r2SCAN meta-GGA predicts that tetragonal NaScSi in #129 has an atomic volume of 25.9 Å3/atom. r2SCAN meta-GGA predicts that rhombohedral ZrH3 in #160 has an atomic volume of 8.0 Å3/atom. r2SCAN+rVV10 predicts that monoclinic AuS in #14 has an atomic volume of 21.0 Å3/atom. r2SCAN+rVV10 predicts that half-Heusler ScPtSb has an atomic volume of 21.1 Å3/atom. r2SCAN meta-GGA gives trigonal Hf4V3C3Cl8 in #164 an atomic volume of 18.7 Å3/atom. r2SCAN meta-GGA predicts that monoclinic ZrBi3N in #10 has an atomic volume of 26.4 Å3/atom. r2SCAN+rVV10 gives orthorhombic NaCd2AlTe4 in #31 an atomic volume of 34.3 Å3/atom. r2SCAN meta-GGA predicts that Cu3Mo3AsS3 in R-3 has an atomic volume of 15.4 Å3/atom. r2SCAN+rVV10 gives cubic Ca3YSe3I in #221 an atomic volume of 26.0 Å3/atom. r2SCAN+rVV10 predicts that GeIrS in P21/c has an atomic volume of 16.4 Å3/atom. r2SCAN+rVV10 predicts that tetragonal BaGe2Te5 in #122 has an atomic volume of 37.1 Å3/atom. r2SCAN+rVV10 gives trigonal ordered Mg0.5Cd0.5S in #156 an atomic volume of 23.7 Å3/atom. r2SCAN+rVV10 predicts that triclinic ordered Sn0.8Si0.2Te in #1 has an atomic volume of 30.9 Å3/atom. As measured, MgMoO4 (C2/m) has a volume of 13.23 Å³/atom (293 K, diffraction). r2SCAN+U predicts that orthorhombic MgMoO4 in #33 has an atomic volume of 16.1 Å3/atom. r2SCAN meta-GGA predicts that rhombohedral AlSi2C2N in #160 has an atomic volume of 10.4 Å3/atom. r2SCAN meta-GGA gives Tm2ReAl3 in P63/mmc an atomic volume of 18.8 Å3/atom. r2SCAN meta-GGA predicts that monoclinic VB3 in #12 has an atomic volume of 7.7 Å3/atom. r2SCAN meta-GGA predicts that rhombohedral RbLi6SbO6 in #166 has an atomic volume of 10.2 Å3/atom. r2SCAN meta-GGA gives triclinic Li3Ag5Si4P8 in #1 an atomic volume of 18.1 Å3/atom. r2SCAN meta-GGA predicts that Mg2OsTcO6 in R3 has an atomic volume of 10.5 Å3/atom. r2SCAN meta-GGA gives trigonal Nb4Be2C5 in #164 an atomic volume of 10.1 Å3/atom. SCAN predicts that pyrochlore Bi2Ir2O7 has an atomic volume of 12.5 Å3/atom. r2SCAN meta-GGA predicts that Ba5In2Se6 in R-3m has an atomic volume of 34.9 Å3/atom. r2SCAN meta-GGA predicts that 1T-Ta2CS2 has an atomic volume of 16.6 Å3/atom.